Computed values

DFT-r2SCAN predicts that the (201) face of Al₆Ir₇Mn₃ in P4mm has a surface energy σ of 2.19 J m⁻². r²SCAN+U gives Li₃MnNb₃O₇ in P3m1 a cell volume per atom of 9.9 Å³ per atom. r²SCAN with spin-orbit coupling in second variation gives CrPoBr in P21/m an orbital magnetic moment of the most magnetic atom (r2SCAN) of 0.043 μ_B. DFT-r2SCAN gives the (013) face of HfMnP in Pnma a work function Φ of 3.85 eV. As measured, O2Zr (monoclinic, P21/c) has a smallest direct gap of 5.3 eV (electron energy loss spectroscopy). As measured, O2Zr (phase not stated) has a band gap of 5.6 eV (nominal reported gap). DFT-HSE06 predicts that O₂Zr in I4/m has a theoretical Eg^dir of 5.89 eV and a theoretical energy gap including spin-orbit interaction of 5.85 eV. r²SCAN+rVV10 gives O₆PtSi₂ in P1̄ a magnetization M of 0.00 μ_B/atom. DFT-r2SCAN predicts that the (0001) face of 2H-CrS₂ has an ionization energy of 6.36 eV. B3LYP predicts that GeO₄W in Pnna has a magnetization M of 0.00 μ_B/atom. DFT-r2SCAN gives Mn₂Si₂Th in I4/mmm an E_form of -0.64 eV/atom. DFT-r2SCAN predicts that GaMoO2 in P-6m2 has a ρ of 5.50 g cm⁻³, a ΔE vs. competing phases of 319 meV/atom, a cohesive energy of the solid of 4.93 eV/atom and a D(EF) of 0.24 per eV per atom. DFT-r2SCAN predicts that GeO₃Zn₂ in C2/c has a ρ of 5.04 g cm⁻³, a ΔE vs. competing phases of 165 meV/atom and a cohesive energy of the solid of 3.96 eV/atom. DFT-r2SCAN predicts that K3DyF6 in P-3m1 has a shear modulus of elasticity of 25 GPa and a tensile modulus of 63 GPa. DFT-r2SCAN predicts that MnN₅Y₄ in Cmcm has a cell volume per atom of 13.6 Å³ per atom. r²SCAN+rVV10 gives Ag₅S₃ in I4/m a magnetization M of 0.00 μ_B/atom. DFT-r2SCAN predicts that Sc3GaO4 in P21/m has a theoretical energy band gap of 0.00 eV. HSE06 fit to orders, Monte Carlo predicts that As₂Ba₃Mn₂Te₂ in I4/mmm (transition: Néel) has a T_N from exchange constants fitted to HSE06 energies of spin configurations of 317 K. DFT-r2SCAN gives N₄Ti₃V in P6₃/mmc (non-spin-polarized) a cell volume per atom of 9.2 Å³ per atom. DFT-r2SCAN gives Al₈Co₄Y in I4/mmm a cell volume per atom of 14.2 Å³ per atom. DFT-HSE06 gives AsSe₂ in P2₁ a theoretical energy band gap of 1.06 eV. DFT-r2SCAN predicts that FeMoSi in Ama2 has a ρ of 8.08 g cm⁻³, a cohesive energy of the solid of 5.32 eV/atom and a D(EF) of 0.557 per eV per atom. DFT-r2SCAN gives NiTi5P2S4 in Pmma a ρ of 4.27 g cm⁻³, a ΔE vs. competing phases of 83 meV/atom, a cohesive energy of the solid of 5.26 eV/atom and a D(EF) of 0.52 per eV per atom. r²SCAN+rVV10 gives the (021) face of CsCuTe₃ in C2/c a surface energy σ of 0.28 J m⁻². DFT-PBEsol gives the (202̄5) face of BeMn₃Nb₂ in R3̄m (non-spin-polarized) a work function Φ of 4.18 eV. vdW-DF3-opt2 predicts that SSb₂Te₂ in R3̄m has a cell volume per atom of 29.8 Å³ per atom. DFT-r2SCAN gives IrO₆YZr in Pna2₁ an E_form of -2.60 eV/atom. DFT-r2SCAN gives Ba₂CrN₄Sc in P1̄ a cell volume per atom of 16.9 Å³ per atom. DFT-r2SCAN gives CuGaSi₂ in C2/m an E_form of 0.01 eV/atom. DFT-r2SCAN predicts that BeMgO₃Zn in Pmn2₁ has a theoretical Eg^dir of 3.72 eV. DFT-r2SCAN gives TiMo3B8 in P6/mmm a ρ of 6.75 g cm⁻³, a ΔE vs. competing phases of 110 meV/atom, a cohesive energy of the solid of 6.43 eV/atom and a D(EF) of 0.36 per eV per atom. DFT-r2SCAN gives Co₇Pt₆ in R3̄m a magnetization M of 1.24 μ_B/atom. r²SCAN+U gives O₅RuV₂ in P1 a cell volume per atom of 10.4 Å³ per atom. r²SCAN+U predicts that F₄FePd in C2/m has a ρ of 4.53 g cm⁻³.